tetragonal GeHf6O20Zr3 [P-42m, #111] by HSE06 -> cell volume per atom 10.9 Å3/atom
tetragonal MgTi4Mn2 intermetallic [I4/mmm, #139] by r2SCAN -> cell volume per atom 17.2 Å3/atom
Nb3Fe2CoB [Fd-3m] by r2SCAN -> cell volume per atom 13.9 Å3/atom
orthorhombic chromium zinc boride Cr3ZnB [Cmcm, #63] by r2SCAN -> cell volume per atom 11.3 Å3/atom
Ni2O3 [Ia-3] by r²SCAN+U -> cell volume per atom 9.4 Å3/atom
tetragonal manganese platinum nitride Mn2PtN [I-4m2, #119] by r2SCAN -> cell volume per atom 12.6 Å3/atom
orthorhombic BiSb2Se5 [Pnnm, #58] by r²SCAN+rVV10 -> cell volume per atom 27.7 Å3/atom
monoclinic BCr2InS6 [P2_1/m, #11] by r²SCAN+rVV10 -> cell volume per atom 18.9 Å3/atom
monoclinic iron hafnium selenide Fe2HfSe4 [P2/m, #10] by r²SCAN+rVV10 -> cell volume per atom 20.7 Å3/atom
monoclinic scandium technetium oxide Sc2TcO5 [C2/c, #15] by r2SCAN -> cell volume per atom 11.2 Å3/atom
triclinic C25F10K2NNiP [P1, #1] by r²SCAN+rVV10 -> cell volume per atom 12.8 Å3/atom
rhombohedral Ta6Ni7Sn7 intermetallic [R3, #146] by r2SCAN -> cell volume per atom 18.2 Å3/atom
rhombohedral copper nickel oxide CuNiO3 [R3c, #161] by r2SCAN -> cell volume per atom 9.2 Å3/atom
monoclinic lanthanum zinc rhodium selenide La2ZnRhSe6 [P2_1/c, #14] by r²SCAN+rVV10 -> cell volume per atom 22.8 Å3/atom
SrInRhO4 [Pnma] by r2SCAN -> cell volume per atom 12.4 Å3/atom
SrInO2(NO2) [P21/c] by r2SCAN -> cell volume per atom 13.9 Å3/atom
CsClO4 [I41/amd] by r2SCAN -> cell volume per atom 18.6 Å3/atom; vs measured: CsClO4 (F-43m): volume = 21.01 Å³/atom (diffraction)
monoclinic zinc indium hafnium nitride ZnInHfN3 [Pm, #6] by r2SCAN -> cell volume per atom 13.3 Å3/atom
tetragonal molybdenum silver carbide Mo6AgC [P4mm, #99] by r2SCAN -> cell volume per atom 14.6 Å3/atom
trigonal manganese iron germanide MnFeGe [P-3m1, #164] by r2SCAN -> cell volume per atom 13.1 Å3/atom
monoclinic GeN6Ti2W [P2_1/c, #14] by r2SCAN -> cell volume per atom 11.4 Å3/atom
tetragonal MoRh8 intermetallic [I4/mmm, #139] by r2SCAN -> cell volume per atom 13.9 Å3/atom
monoclinic As2S3Sc4 [C2, #5] by r²SCAN+rVV10 -> cell volume per atom 20.8 Å3/atom
triclinic palladium indium fluoride Pd2InF7 [P-1, #2] by r2SCAN -> cell volume per atom 14.0 Å3/atom